First-principles data

Calculations on CuAu-ordered GaAlAs₂ with DFT (PBE) yield a density of 4.330 g/cm³, a mean distance to the nearest neighbour of 2.483 Å, a lattice constant a of 4.061 Å, a lattice constant c of 5.733 Å and a mean distance from the As site to its 4 nearest neighbours of 2.486 Å.
With r2SCAN meta-GGA, we obtain for tetragonal Zr₂N (P4₂/mnm) (P = 4 GPa) a density of 6.873 g/cm³, a mean distance to the nearest neighbour of 2.251 Å and a mean distance from the Zr site to its 3 nearest neighbours of 2.256 Å.
With DFT (PBE), we obtain for tetragonal GeGaSbTe₄ (I4̄m2) a density of 5.986 g/cm³, a mean distance to the nearest neighbour of 2.853 Å, a lattice constant a of 6.044 Å, a lattice constant c of 11.76 Å and a mean distance from the Ga site to its 6 nearest neighbours of 2.943 Å.
Experiment gives Sc3TlC (Pm-3m) a = 4.51 Å (powder). With DFT (PBE), we obtain for cubic Sc₃TlC (Pm3̄m) a density of 6.167 g/cm³, a mean distance to the nearest neighbour of 2.467 Å, a lattice constant a of 4.556 Å and a mean distance from the Tl site to its 12 nearest neighbours of 3.222 Å.
Calculations on Sc2Y3GaN6 (P4mm) with DFT (PBE) yield a density of 5.396 g/cm³, a mean distance to the nearest neighbour of 2.221 Å, a lattice constant a of 3.361 Å, a lattice constant c of 13.90 Å and a mean distance from the Y site to its 6 nearest neighbours of 2.387 Å.
With PBE+D3(BJ), we obtain for monoclinic TiPtTe₄ (P2/m) a density of 8.192 g/cm³, a mean distance to the nearest neighbour of 2.723 Å, a lattice constant a of 5.813 Å, a lattice constant b of 3.915 Å, a lattice constant c of 6.711 Å and a β of the conventional cell of 90.48 °.
Calculations on hexagonal TaSTe (P6̄m2) with PBE+D3(BJ) yield a density of 8.795 g/cm³, a mean distance to the nearest neighbour of 2.639 Å, a lattice constant a of 3.375 Å, a lattice constant c of 13.04 Å and a mean distance from the Ta site to its 6 nearest neighbours of 2.639 Å.
With DFT (PBEsol), we obtain for Hg2AsI (R-3m) a density of 9.446 g/cm³, a mean distance to the nearest neighbour of 2.890 Å, a lattice constant a of 4.133 Å, a lattice constant c of 21.50 Å and a mean distance from the Hg site to its 3 nearest neighbours of 2.782 Å.
With r2SCAN meta-GGA, we obtain for TiSF2 (P4/mmm) a density of 2.799 g/cm³, a mean distance to the nearest neighbour of 2.037 Å, a lattice constant a of 3.889 Å, a lattice constant c of 4.626 Å and a mean distance from the Ti site to its 4 nearest neighbours of 1.944 Å.
With DFT (PBEsol), we obtain for trigonal Ga₅AlAs₆ (P3m1) a density of 5.022 g/cm³, a mean distance to the nearest neighbour of 2.450 Å, a lattice constant a of 3.994 Å, a lattice constant c of 19.74 Å and a mean distance from the As site to its 4 nearest neighbours of 2.453 Å.
Calculations on LaSc2N3 (P-3m1) with DFT (PBE) yield a density of 5.477 g/cm³, a mean distance to the nearest neighbour of 2.360 Å, a lattice constant a of 3.366 Å, a lattice constant c of 8.369 Å and a mean distance from the La site to its 6 nearest neighbours of 2.540 Å.
Measurements on ZrSiO4 (zircon, I41/amd) at ambient pressure find a density of 4.6 g/cm³ (natural zircon sand grains). With DFT (PBEsol), we obtain for monoclinic ZrSiO₄ (C2) (P = 4 GPa) a density of 3.632 g/cm³, a mean distance to the nearest neighbour of 1.700 Å and a mean distance from the Zr site to its 4 nearest neighbours of 2.012 Å.